With MACE-MPA-0 (machine-learned potential), we obtain for RuAl2 in I4/mmm (+0.5% axial strain in the [001] direction) a strain energy per atom of 0.273 meV/atom and a σ (uniaxial, tension positive) of 1.266 GPa.

With DFT (PBEsol), we obtain for Co7Pb in I4/mmm a formation enthalpy of 0.25 eV/atom.

With DFT (PBEsol), we obtain for SnFeH in Pmma a mean atomic volume of 11.5 Å^3/atom.

With GAM, we obtain for FeRhNi6 in Fmmm a calculated bandgap of 0.00 eV.

Calculations on sulfur(IV) oxide in Aea2 (under 1.5 GPa pressure) with EV93 yield a calculated minimum direct band gap of 3.491 eV.

Calculations on zinc dioxide in Fm-3m with DFT-LDA (remark: doubtful: it includes the strain energy of another functional's geometry) yield an energy relative to the Pa-3 phase of 576.8 meV/atom.

Calculations on PdCu2Te6 in P-31m with SevenNet-0 (machine-learned potential) yield a frequency of the lowest Γ-point optical mode (negative values denote imaginary frequencies) of 11.90 cm⁻¹.

With PET-OMat-S (machine-learned potential), we obtain for Ag3Mn3VS8 in R-3m a mean atomic volume of 18.2 Å^3/atom.

With SCAN+rVV10, we obtain for Cs3FeSe4 in I4/mmm (remark: not the ground state) a largest on-site spin moment of 3.202 μ_B.

Calculations on TaCo2 in Fd-3m with OFR2 yield a net magnetic moment μ of 0.21 Bohr magnetons per atom.

Calculations on BaFeNiP2 in F222 with BLYP yield an average DOS within approximately ±0.4 eV of the Fermi level of 0.629 states/eV per atom and a largest on-site spin moment of 1.383 μ_B.

With DFT (PBEsol), we obtain for TaCrPt6 in P-6m2 a frequency of the lowest Γ-point optical mode (negative values denote imaginary frequencies) of 62.43 cm⁻¹.

With HSE06 hybrid DFT, we obtain for chalcopyrite zinc silicon diphosphide in I-42d ((001) biaxial strain, ε∥ = +1.6%, ε⊥ = 0) a calculated bandgap of 1.97 eV. When ZnSiP2 (chalcopyrite, I-42d) is measured, the band gap is 2.1 eV (earlier experiments on single crystals).

Calculations on TiNiSi4 in F222 with MACE-MPA-0 (machine-learned potential) yield a compression modulus of 130 GPa.

With optPBE-vdW, we obtain for Mg2Y3 in P4/mmm (under 1.5 GPa pressure) a reflectivity at 589 nm of 56.76 %, a refractive index at a wavelength of 589 nm of 2.738, a k at 589 nm of 3.369 and a k at 193 nm of 2.147.

Calculations on Ce2MnIr4As3 in P-4m2 with r2SCAN meta-GGA (remark: not the ground state; doubtful: the cell isn't fully relaxed) yield a mean atomic volume of 18.0 Å^3/atom.